Calculated properties

r2SCAN run on intermetallic Nb6WBi in I4/mmm, #139 finished: mean atomic volume = 18.4 A^3/atom
r2SCAN run on magnesium manganese boride (MgMn2B4) in Immm, #71 finished: mean atomic volume = 8.9 A^3/atom
r2SCAN run on platinum gold phosphide (Pt4Au5P) in Amm2, #38 finished: mean atomic volume = 16.4 A^3/atom
r2SCAN run on yttrium platinum zirconium oxide (Y2PtZrO6) in C2/m, #12 finished: mean atomic volume = 13.5 A^3/atom
r2SCAN run on CuGe2O5 in Pmma, #51 finished: mean atomic volume = 13.1 A^3/atom
r2SCAN run on CaPtOF2 in Pmmm, #47 finished: mean atomic volume = 13.4 A^3/atom
r2SCAN run on iron nickel germanide (FeNiGe) in P63/mmc, #194 finished: mean atomic volume = 12.1 A^3/atom
vdW-DF-cx run on gallium selenide (GaSe) in P21/c, #14 finished: mean atomic volume = 22.5 A^3/atom [experimental value: GaSe (P63/mmc): volume 24.13 Å³/atom (diffraction)]
r2SCAN run on Nb7C2 in Pmn21 finished: mean atomic volume = 15.4 A^3/atom
r2SCAN run on Mg4BeSi5F30 in P1, #1 finished: mean atomic volume = 10.8 A^3/atom
r2SCAN run on intermetallic Fe2Ru3RhSn2 in P-4m2, #115 finished: mean atomic volume = 14.8 A^3/atom
r2SCAN+rVV10 run on yttrium aluminum selenide (YAl3Se6) in P2/m, #10 finished: mean atomic volume = 27.1 A^3/atom
r2SCAN+rVV10 run on molybdenum sulfide (MoS) in Pnma, #62 finished: mean atomic volume = 14.5 A^3/atom
r2SCAN run on intermetallic Ni9Pt in P4/mmm, #123 finished: mean atomic volume = 11.1 A^3/atom
r2SCAN run on ZrNiAg2 in Cmcm finished: mean atomic volume = 17.0 A^3/atom
r2SCAN run on ZrMo3N in P4/mmm finished: mean atomic volume = 14.6 A^3/atom